formula  space group  system  experimental value  functional  mean atomic volume [Å³ per atom]
Pt$_2$AgCu$_5$  Cmmm, no. 65  -  -  EAM (force field)  12.7
InGa$_3$Se$_3$S  P3m1, no. 156  -  -  r2SCAN+rVV10  24.9
RuCuAg  I4mm, no. 107  -  -  PET-OMAD-S (machine-learned potential)  13.8
Al$_2$GaP$_3$  Imm2, no. 44  -  -  DFT-PBEsol  20.4
Ge$_2$TiSnO$_6$  I4mm, no. 107  at 6 gigapascals  -  DFT-PBEsol  12.2
LaLuAl$_2$O$_6$  R32, no. 155  -  -  DFT-PBEsol  10.4
HfZr$_2$NbO$_8$  Pmm2, no. 25  -  -  PET-OMat-S (machine-learned potential)  11.3
IrCoSi$_2$  Pmn2$_1$, no. 31  -  -  PET-OMat-S (machine-learned potential)  13.2
PdCoOS  R3m, no. 160  under biaxial strain of -2% in the (11$\bar{2}$0) plane  -  DFT-PBEsol  12.3
Sn3Zr3C4Ge2  P3m1  -  -  rev-vdW-DF2  19.5
Li$_2$Mn$_3$RhO$_8$  R$\bar{3}$m, no. 166  -  -  PBE+U  10.6
Ga$_3$PAs$_2$  P3m1, no. 156  at 2 gigapascals  -  GFN1-xTB (tight binding)  22.7
Fe$_2$Co$_2$PtNi  P4mm, no. 99  under biaxial strain of +1.2% in the (001) plane  -  DFT-PBE  12.2
2H-tungsten(IV) selenide  -  under biaxial strain of -1.5% in the (0001) plane  unstrained WSe2 (P63/mmc): volume = 20.15 Å³/atom (diffraction)  r2SCAN+rVV10  20.2
Ba$_2$ZrSnO$_6$  P4/mmm, no. 123  P4/mmm atomic arrangement with 33% mixed pairs  -  rigid-ion Morse (force field)  14.4
In$_2$AlGaN$_4$  P3m1, no. 156  -0.8% [11$\bar{2}$0] uniaxial strain  -  DFT-PBEsol  13.1
Hf$_2$Zr$_3$TiN$_6$  P3m1, no. 156  under biaxial strain of -3.6% in the (0001) plane  -  PET-OMAD-S (machine-learned potential)  10.8
ZrMoO$_6$  Pmm2, no. 25  under biaxial strain of -2% in the (100) plane  -  DFT-PBEsol  14.9
cerium metal  Im$\bar{3}$m, no. 229  -  Ce (Fm-3m): volume = 34.37 Å³/atom (diffraction)  PET-OMat-S (machine-learned potential)  29.9
WMo$_3$Te$_8$  Imm2, no. 44  at 4.5 gigapascals  -  r2SCAN+rVV10  23.6
Ni$_6$Ge$_2$P  P$\bar{6}$2m, no. 189  under biaxial strain of +2% in the (0001) plane  -  SevenNet-l3i5 (machine-learned potential)  11.7
rock-salt SrSe  Fm-3m  at 2 GPa  SrSe (Fm-3m) at ambient pressure: volume = 30.23 Å³/atom (diffraction)  optB88-vdW  29.6
AuIn$_2$Sb$_2$  P$\bar{3}$m1, no. 164  at 2 gigapascals  -  SevenNet-l3i5 (machine-learned potential)  24.5
Zr$_5$AlSiC$_3$  R3m, no. 160  -  -  DFT-PBEsol  15.7